Computed values

Compound; Space group; System; expt.; Functional; Remark; Result
InBNSb; P3m1; -; -; MACE-MPA-0 (machine-learned potential); -; wavenumber of the lowest-lying optical phonon at the Brillouin zone centre (negative if imaginary) 63.58 cm^-1
lead cadmium telluride PbCd3Te4; R3m; -; -; GGA-PBE; -; volume per atom 39 A^3/atom
L12 Al3Ti; -; -; Al3Ti (I4/mmm): formation enthalpy -149.6 kJ/mol (from fcc Al and alpha-Ti); GGA-PBEsol; -; heat of formation -0.4 eV/atom
ZnSiO3; Imm2; -1% [010] uniaxial strain; -; GGA-PBE; -; "harmonic average of the effective mass of holes over crystal directions 0.967 mₑ; strain-induced change in total energy 0.857 meV per atom; axial stress under uniaxial loading (tensile positive) -2.679 GPa"
NaPb3 intermetallic; P4/mmm; -0.75% isotropic strain within the (110) plane; -; r²SCAN; -; εzz (z normal to the (110) plane) 1.199 %
titanium vanadium chromium carbide Ti4VCrC4; C2/m; -3.6% isotropic strain within the (001) plane; -; SevenNet-0 (machine-learned potential); -; volume per atom 11 A^3/atom
thorium platinum silicide ThPt2Si2; P4/nmm; -; -; GGA-PBEsol; -; volume per atom 18 A^3/atom
AgCoSiO4; C2221; -; -; r²SCAN; -; magnetic moment per atom 0.0 Bohr magnetons per atom
niobium tungsten sulfide NbW3S8; -; 2D sheet, -2.4% uniaxial strain along the shortest lattice vector; -; GGA-PBEsol; -; electron work function 5.8 eV
yttrium gallium scandium phosphide Y2GaScP4; P3m1; external pressure of 3 GPa; -; GGA-PBE; -; volume per atom 25 A^3/atom
MnFe2PdNi12 intermetallic; R-3m; -; -; PET-OMat-S (machine-learned potential); -; heat of formation -0.1 eV/atom
hafnium tin sulfide HfSnS4; -; 2D sheet; -; GGA-PBE; -; "mean distance to the closest neighbouring atom 2.565 Å; thickness between the outermost atoms 2.926 Å; cell parameter a 3.665 Å; lattice parameter b 6.446 Å; avg. NN distance at the Hf site (6 neighbors) 2.573 Å"
silver copper oxide Ag3Cu5O4; Cm; +0.8% [001] uniaxial strain; -; GGA-PBEsol; -; calculated minimum direct band gap 0.341 eV
CdBaAs2O7; P-1; +1.5% isotropic strain within the (001) plane; -; CHGNet 0.3.0 (machine-learned potential); -; volume per atom 16 A^3/atom
aluminum arsenide AlAs; -; +1.5% isotropic strain within the (001) plane; -; r²SCAN; -; "strain-induced change in total energy 3.617 meV per atom; mean in-plane stress (negative in compression) 1.713 GPa"
zirconium platinum sulfide ZrPtS4; P2/m; +3% [010] uniaxial strain, lateral dimensions fixed; -; vdW-DF-C09; -; harmonic average of the effective mass of holes over crystal directions 0.523 mₑ
CdHgZnS3; P3m1; -1% biaxial strain in the (0001) plane; -; Stillinger-Weber (force field); without LO-TO splitting; maximum zone-center phonon frequency (no LO-TO splitting) 449 cm^-1
MoWSe2Te2; P3m1; -; -; rVV10; -; calculated electronic band gap 0.5 eV
Co2RuAl intermetallic; Fm-3m; -; -; GGA-PBEsol; -; magnetic moment per atom 1.0 Bohr magnetons per atom
manganese antimonide MnSb; P63/mmc; -; volume 21.42 Å³/atom (diffraction); MACE-MPA-0 (machine-learned potential); -; volume per atom 20 A^3/atom
WNbCN; P3m1; -; -; GGA-PBEsol; -; volume per atom 11 A^3/atom
rubidium palladium chromium oxide Rb2Pd3CrO6; R-3m; -; -; r²SCAN; -; magnetic moment per atom 0.2 Bohr magnetons per atom
NbWCO; P3m1; -; -; GGA-PBEsol; -; calculated electronic band gap 0.0 eV
hafnium titanium oxide Hf3TiO8; P-4m2; external pressure of 4 GPa; -; PBE0; -; calculated minimum direct band gap 4.523 eV
hafnium vanadium oxide HfV3O8; C2/m; -; -; DFT-LDA; -; heat of formation -3.2 eV/atom
wurtzite InSb; P63mc; +2.4% [1-100] uniaxial strain; unstrained InSb (zincblende, F-43m): highest zone-centre phonon 179.6 cm⁻¹ (300 K, polarized micro-Raman); PET-OMat-S (machine-learned potential); without LO-TO splitting; maximum zone-center phonon frequency (no LO-TO splitting) 161 cm^-1
Pb2RuSbO6; P4/mmm; external pressure of 4 GPa; -; r²SCAN; -; volume per atom 13 A^3/atom
tantalum tin selenide TaSn2Se6; P-3m1; -; -; DFT-LDA; -; N(E) within ~0.2 eV of EF 0.273 states/eV per atom
TiMo intermetallic; Cmmm; -2.4% [010] uniaxial strain, lateral dimensions fixed; -; r²SCAN; -; "N(E) within ~0.2 eV of EF 1.163 states/eV per atom; Fermi velocity averaged over the Fermi surface 4.542 10⁵ m/s"
bcc V; -; -; volume 13.83 Å³/atom (diffraction); GGA-PBEsol; -; volume per atom 13 A^3/atom
gold vanadium oxide AuVO2; R-3m; -; -; DFT-LDA; doubtful: it relaxed to a cell whose proportions differ from the given one's by over 8%; heat of formation -1.8 eV/atom
LaAgBiSb; P4/nmm; -; -; GGA-PBE; -; heat of formation -0.7 eV/atom